Calculated properties

CaY2O2 (I4/mmm) | r2SCAN | electrical resistivity of a square nanowire 8 nm wide at 300 K (r2SCAN, with any SOC correction): 27.1 μΩ·cm | electron transport relaxation time τtr at 300 K (Drude model, r2SCAN, incl. any SOC correction): 29.1 fs | phonon-limited resistivity at 77 K from the Ziman formula (r2SCAN, including any spin-orbit correction): 2.73 μΩ·cm | ωp (r2SCAN + SOC correction, if any): 3.12 eV | phonon-limited TCR at 300 K: 0.381 % per K | maximum-to-minimum directional resistivity ratio from r2SCAN with any spin-orbit coupling correction: 23.68
Cu2InBS4 (I-42m) | HSE06 | calculated smallest direct gap: 1.40 eV
Ba2Ga3Sn (Fmmm), (110) surface | r2SCAN | vacuum work function: 3.15 eV
K2Cu2ThS4 (C2/m) | r²SCAN+rVV10 | D_calc: 4.60 g/cm^3 | E_hull (compound itself excluded from the hull): 0 meV atom⁻¹ | atomisation energy per atom: 4.62 eV/atom
defect chalcopyrite HgGa2S4 (I-4), (101) surface | r2SCAN | surface energy σ: 0.45 J/m2
Zr2PtSi2(112) surface (C2/m) | r2SCAN | surface energy σ: 1.86 J/m2
YAlGeO5 (Pbam) | Boltzmann equation in r²SCAN | Wigner coherence term as a fraction of the total lattice thermal conductivity at 300 K (r2SCAN, Boltzmann transport): 5.75 % | r2SCAN Boltzmann-transport lattice thermal conductivity anisotropy (highest/lowest direction) at 300 K: 1.32 | r2SCAN BTE phonon thermal conductivity κph in the direction of poorest heat conduction at 300 K: 9.27 W/(m K) | mode-averaged phonon linewidth normalized by frequency at 300 K with the r2SCAN meta-GGA: 1.2 % | Tr(κL)/3 (r2SCAN, T = 300 K): 10.9 W/(m K)
BaW2O6 (C2/m), temperature: 300, mass of: Ba, mass: 24.0 | Boltzmann equation in r²SCAN, with Ba's mass set to 24 | Tr(κph)/3 at T = 300 K from the phonon Boltzmann equation at the r2SCAN level, with one atomic species assigned a different mass: 6.14 W/(m K) | largest eigenvalue of κ_lat (r2SCAN, phonon BTE, T = 300 K, one element's mass altered): 7.79 W/(m K) | lowest directional κL at 300 K (r2SCAN, phonon BTE, mass of one element altered): 3.46 W/(m K) | ratio of maximum to minimum directional lattice thermal conductivity at 300 K from the Boltzmann transport equation with r2SCAN and an altered atomic mass for one element: 2.25 | direction-averaged κL at 300 K without isotope scattering (r2SCAN phonon BTE, modified atomic mass for one element): 6.16 W/(m K) | average frequency-normalised phonon broadening at 300 K from Boltzmann transport in r2SCAN with a modified mass for one element: 2.04 %
Mg2ZrN2 (P-3m1) | rev-vdW-DF2 | D_calc: 4.08 g/cm^3 | E_hull (compound itself excluded from the hull): 81 meV atom⁻¹ | electronic density of states at the Fermi level N(EF): 0.25 per eV per atom
delafossite LaCuO2 (R-3m) | r²SCAN+rVV10 | volume: 17.9 Å^3/atom [observed: volume = 18.10 Å³/atom (diffraction)]
AgCrO4 (P-1) | r²SCAN+U | total magnetic moment per atom: 0.00 μ_B/atom
ZnZrNb2O8 (P2) | r2SCAN | D_calc: 5.59 g/cm^3 | E_hull (compound itself excluded from the hull): 17 meV atom⁻¹ | atomisation energy per atom: 6.47 eV/atom
chalcopyrite CuInTe2 | HSEsol | formation energy from the elements: -0.40 eV/atom [observed: formation enthalpy = -107.1 kJ/mol]
Ho3CrO6 (R-3) | r2SCAN | compression modulus: 169 GPa
Zr3RuO (Cmcm) | r²SCAN, for the best-conducting or the mean polarisation (remark: above a zero of ε1 at 0.40 eV that is too damped to count) | lowest plasmon resonance energy (max-conductivity or avg. polarization): 9.96 eV
HfO2 (P-3m1) | a fit to the RPA's screening (on r²SCAN's bands) | inverse screening length: 1.38 Å⁻¹
Rb2SiS3 (C2/m) | Boltzmann equation in r²SCAN | Wigner coherence term as a fraction of the total lattice thermal conductivity at 300 K (r2SCAN, Boltzmann transport): 22.41 % | r2SCAN Boltzmann-transport lattice thermal conductivity anisotropy (highest/lowest direction) at 300 K: 1.38 | r2SCAN BTE phonon thermal conductivity κph in the direction of poorest heat conduction at 300 K: 0.54 W/(m K) | average relative linewidth ⟨Γ/ω⟩ at 300 K from the r2SCAN phonon Boltzmann equation: 6.38 % | Tr(κL)/3 (r2SCAN, T = 300 K): 0.643 W/(m K)
Mg4HgS5 (C2/m) | r²SCAN+rVV10 | total magnetic moment per atom: 0.00 μ_B/atom
AgCd2AlTe4(102) surface (I-42m) | r2SCAN | surface energy σ: 0.31 J/m2
CdVO3(111) surface (Pnma) | r²SCAN+rVV10 | surface energy σ: 0.98 J/m2
K3BiO4 (P-1) | G₀W₀@r²SCAN | calculated Eg,dir − Eg (G0W0, no excitonic effects): 0.03 eV
inverse spinel MgIn2O4 (P4122), temperature: 900, bands: hse06, carriers: electrons, doping: 19 | r²SCAN's bands fitted to HSE06's (with spin-orbit coupling) | input bandgap (HSE06+SOC): 3.06 eV
Sc2Cu3 (I4/mmm) | r2SCAN | spin polarization P of the electric current (P < 0 for minority spin): 0.00 % | lowest Drude plasma frequency in any crystal direction: 4.11 eV | largest plasma energy ħω_p along any direction: 4.76 eV | resistivity–MFP product: 11.8 10⁻¹⁶ Ω m² | resistivity × electron MFP, best axis: 11.0 10⁻¹⁶ Ω m² | resistivity–mean free path product along the least favorable axis: 13.8 10⁻¹⁶ Ω m²
Ti10HgPbSb4 (I422) | r2SCAN | volume: 18.8 Å^3/atom